{"formula": "hcp titanium", "case": "under 16 GPa", "observed": "Ti (P63/mmc) at ambient pressure: plasma energy 2.52 eV (Drude fit by eye to infrared optical constants)", "xc": "PBE", "density of states N(E) averaged over approximately EF ± 0.2 eV [states/eV per atom]": 0.983, "average Fermi velocity [10⁵ m/s]": 2.913, "intraband plasma frequency ωp (isotropic average) [eV]": 4.365, "in-plane Drude plasma frequency [eV]": 4.276, "Drude plasma energy ħω_p along the c axis [eV]": 4.539, "direction-averaged ρλ [10⁻¹⁶ Ω m²]": 10.38}
{"formula": "cubic lanthanum monotelluride", "sg": "Fm-3m", "case": "lattice parameters set to CeTe values", "xc": "LDA", "density of states N(E) averaged over approximately EF ± 0.2 eV [states/eV per atom]": 0.525, "average Fermi velocity [10⁵ m/s]": 8.791}